First-principles data

monoclinic ordered Mg$_{0.25}$Zn$_{0.75}$O (Cm), -2.4% biaxial strain in the (11$\bar{2}$0) plane by PBEsol => lattice constant a 5.488 Å, lattice constant b 3.338 Å, lattice constant c 10.10 Å
trigonal Zn$_2$SrN$_2$ (11$\bar{2}$0) surface (P$\bar{3}$m1), 3.6-Å-thick slab by HSE06@PBE => theoretical band gap 1.4 eV; vs experiment: bulk Zn2SrN2 (P-3m1): band gap 1.6 eV (powder)
orthorhombic ZnCd$_2$SeTe$_2$ (010) surface (Imm2), 6.5-Å-thick slab by PBEsol => theoretical band gap 1.2 eV
Al2InN3 (Cmc21), S substituting for N (3-fold site), 1 in 18 by PBE => lattice constant a 9.935 Å, lattice constant b 5.735 Å, lattice constant c 5.340 Å, mean distance from the doped site to its 3 nearest neighbours 2.274 Å, change in volume per atom 4.216 %
tetragonal NiRhAs (100) surface (P4/nmm), 7.1-Å-thick slab by PBEsol => mean distance to the nearest neighbour 2.351 Å, distance between the film's outermost nuclei 5.399 Å, shortest distance between two atoms 2.324 Å
trigonal ordered GaAs$_{0.5}$Sb$_{0.5}$ (11$\bar{2}$0) surface (P3m1), 8.3-Å-thick slab by LDA => ionization energy 5.1 eV
2H-SnS$_2$ (P$\bar{3}$m1), free-standing 2D crystal, 5L by PBE+D3 => cleavage energy 0.3 J/m2
AlN (Fm-3m), Se substituting for N, 1 in 16 by RPBE (remark: doubtful: it includes the strain energy of another functional's geometry) => substitution energy 8.7 eV
monoclinic PbSrTl$_2$I$_6$ (C2/m) by AM05 (remark: doubtful) => hole mass (harmonic mean over directions) 0.749 m_e
Al2AsSb (R3m), (11-20) surface, 8.4 Å film by optB88-vdW => ionization energy 5.3 eV
monoclinic Th$_3$YP$_8$ (Pm), chlorine substituting for phosphorus (site 7 of 8), 1 in every 16 substituted by PBEsol => substitution energy -2.0 eV
monoclinic ordered Sn$_{0.125}$Ge$_{0.25}$Si$_{0.625}$ (Pm) by PBE => energy of formation 0.1 eV/atom
GeSi3O8 (Cmmm), N substituting for O (site 3 of 3), 6.25% N by PBE => lattice constant a 6.081 Å, lattice constant b 6.127 Å, lattice constant c 5.538 Å, mean distance from the doped site to its 3 nearest neighbours 1.847 Å, change in volume per atom 0.749 %
trigonal ordered Ga$_{0.5}$Al$_{0.5}$N (P3m1), neutral copper interstitial, (0001) biaxial strain ε = +2%, 32-atom cell, relative to the pure elements by PBE => defect formation energy 5.7 eV
trigonal Al$_3$AuCo (P3m1) by LDA => volume 15 Å³/atom
NbWTi2O8 (Cm) by rSCAN (remark: doubtful: it includes the strain energy of another functional's geometry) => energy of mixing from WTiO4 and NbTiO4 in the Cm structure -16.41 meV/atom
tetragonal BiIn$_2$F (P4/nmm), selenium substituting for bismuth, 25% Se substitution by PBE+D3(BJ) (remark: doubtful) => density of states within about 0.4 eV of the Fermi level 0.270 states/eV per atom
rhombohedral ordered In$_{1.5}$Ga$_{0.5}$O$_3$ (R3) by PBEsol+D3(BJ) => energy of mixing from In2O3 and Ga2O3 in the R-3c structure 17.78 meV/atom
rhombohedral ordered GaP$_{0.25}$As$_{0.5}$Sb$_{0.25}$ (R3m) by PET-MAD-S 1.6 (machine-learned potential) => bulk modulus 62 GPa
hexagonal HgPd$_3$ (P6$_3$/mmc) by LDA => volume 15 Å³/atom
rhombohedral ordered Si$_{1.5}$Ge$_{1.5}$N$_4$ (R$\bar{3}$m) by MACE-MPA-0 (machine-learned potential) => energy of formation -0.5 eV/atom
GeBiSbTe4 (No. 160), two-dimensional crystal, 1 layer by rev-vdW-DF2 => electron affinity 4.3 eV
HfTiN2 (P4/mmm) by PET-OMat-S (machine-learned potential) => energy of formation -1.8 eV/atom
rhombohedral Zn$_3$TeO$_6$ (R3), iron substituting for zinc (site 1 of 3), 16.7% Fe substitution by PBEsol (remark: doubtful: the moment doesn't fit the electron count, so bands are partly filled on this k-mesh) => net spin moment of the cell 4.2 μB, largest spin moment on one atom 3.486 μB